- rhombohedral NaTaO₃ (space group R3c): r2SCAN V/N 11.8 Å^3/atom [expt.: NaTaO3 (Pnma): volume = 11.74 Å³/atom (diffraction)]
- rhombohedral YGaO₃ (space group R32), R32 site ordering, fraction of unlike pairs = 71%: PBEsol V/N 12.0 Å^3/atom
- rhombohedral PbCd₃S₄ (space group R3m): MACE-MPA-0 (machine-learned potential) V/N 28.4 Å^3/atom
- rhombohedral Sc₂In₂GaN₅ (space group R3m): MACE-MPA-0 (machine-learned potential) V/N 11.8 Å^3/atom
- tetragonal Ba₂FeTaO₆ (space group P4/mmm), (001) biaxial strain, ε = -1%: PET-OMat-S (machine-learned potential) (remark: not the ground state) V/N 13.7 Å^3/atom
- B2NP (space group R3m): MS2 V/N 8.7 Å^3/atom
- trigonal ordered Cd₀.₅Zn₀.₅S (space group P3m1): PBEsol+D3(BJ) V/N 21.6 Å^3/atom
- orthorhombic AgCuSe (space group Cmcm), pressurized to 10 GPa: PBEsol V/N 15.0 Å^3/atom [expt.: AgCuSe (Pmmn) at ambient pressure: volume = 17.57 Å³/atom (diffraction)]
- monoclinic LiBO₂, (001) biaxial strain, ε = -0.5%: r2SCAN V/N 9.2 Å^3/atom [expt.: unstrained LiBO2 (P21/c): volume = 9.26 Å³/atom (diffraction)]
- trigonal CaCd₃Zn₂S₆ (space group P3m1): PBEsol V/N 23.6 Å^3/atom
- rhombohedral Bi (space group R-3m): PBE V/N 36.9 Å^3/atom [expt.: volume = 35.07 Å³/atom (78 K, diffraction)]
- tetragonal Zr₂CN (space group P4/mmm): PBEsol V/N 12.3 Å^3/atom